Simulation summary

Formula & Space group & Case & lab value & Functional & Remark & Volume per atom [Å³ per atom] \\
\hline
Y$_{5}$CoHg$_{4}$ & P4/mmm, No. 123 & - & - & PET-OMat-S (machine-learned potential) & - & 24.5 \\
GaIn$_{3}$N$_{4}$ & Imm2, No. 44 & - & - & PBEsol & - & 13.9 \\
Pd2AuCuSn4 & P-3m1 & - & - & PBEsol & - & 20.0 \\
Ta5Mo2 & C2/m & - & - & EAM (force field) & - & 17.3 \\
RbKP$_{6}$ & I422, No. 97 & - & - & HSE06 & - & 33.7 \\
Ga$_{2}$AlN$_{3}$ & Cm, No. 8 & 39% unlike-species pairs, Cm ordering & - & MACE-MPA-0 (machine-learned potential) & - & 11.4 \\
Ta12RhAuSb2 & Pmm2 & +1.6% biaxial strain in the (001) plane & - & r2SCAN+SOC & - & 18.2 \\
TeSe & P6$_{3}$mc, No. 186 & - & - & r2SCAN-L & - & 45.3 \\
Mg$_{2}$ZrTaN$_{4}$ & P2/m, No. 10 & - & - & r2SCAN & - & 10.9 \\
C$_{4}$H$_{4}$O$_{2}$ & P2$_{1}$, No. 4 & - & volume = 10.77 Å³/atom (262 K, diffraction) & r2SCAN+D3(BJ) & doubtful: two programs disagree under rVV10 & 9.8 \\
tetragonal zircon BiVO$_{4}$ & I4$_{1}$/amd, No. 141 & under biaxial strain of -0.8% in the (100) plane & unstrained BiVO4 (I41/amd): volume = 14.63 Å³/atom (diffraction) & HSE06 & - & 14.2 \\
Ru2CoPt4Cu & P4/mmm & - & - & rVV10 & - & 14.7 \\
NaB$_{6}$C & Amm2, No. 38 & - & - & PBEsol & - & 8.0 \\
LiCu$_{2}$SbS$_{4}$ & I-42m, No. 121 & - & - & PBEsol & - & 19.7 \\
GaAl$_{2}$Sb$_{3}$ & P3m1, No. 156 & 33% unlike-species pairs, P3m1 ordering & - & HSE06 & - & 29.2 \\
Li$_{2}$PbF$_{6}$ & R3, No. 146 & - & - & PBEsol & - & 12.6 \\
IrMn3Ag2 & Pm & -1% biaxial strain in the (001) plane & - & PBEsol & - & 14.4 \\
In$_{2}$CuSn & Fm-3m, No. 225 & at a pressure of 4 GPa & - & OFR2 & - & 21.0 \\
HfTi$_{3}$Sn$_{2}$ & P-3m1, No. 164 & - & - & SevenNet-l3i5 (machine-learned potential) & - & 19.4 \\
LaCuPO & R-3m, No. 166 & - & - & r2SCAN & - & 17.5 \\
Fe$_{3}$Ir$_{3}$Co$_{8}$ & Cmmm, No. 65 & under uniaxial strain of -1.5% in the [010] direction & - & PBEsol & - & 11.3 \\
CB$_{4}$Cl$_{6}$O & R3m, No. 160 & - & volume = 22.69 Å³/atom (292 K, diffraction) & r2SCAN+D3(BJ) & - & 21.3 \\
BaCaZrTiO$_{6}$ & P4mm, No. 99 & - & - & PBEsol & - & 13.4 \\
La4SiSbTe2 & Imma & - & - & r2SCAN & - & 33.6 \\
V$_{5}$W$_{2}$ & R-3m, No. 166 & - & - & r2SCAN & - & 14.0 \\
γ-Nb4N3 & I4/mmm & - & - & PET-OMat-S (machine-learned potential) & - & 12.2 \\
Pd5AuBi & P4/mmm & - & - & MS-PBEl & - & 17.4 \\
Cs$_{2}$YInI$_{6}$ & P4/mmm, No. 123 & - & - & PBEsol & - & 47.4 \\
SrCa$_{3}$Pt$_{2}$Pd & R-3m, No. 166 & 50% unlike-species pairs, R-3m ordering & - & r2SCAN & - & 25.0 \\
Sc4Mn4PbSi3 & I4mm & spins alternating (110) planes & - & PBEsol & - & 16.2 \\
Pt3Ag5 & Cmmm & - & - & HSE06 & - & 16.5 \\
Ruddlesden-Popper Ba2SnO4 & I4/mmm & - & volume = 16.17 Å³/atom (diffraction) & HSE06 & - & 16.3 \\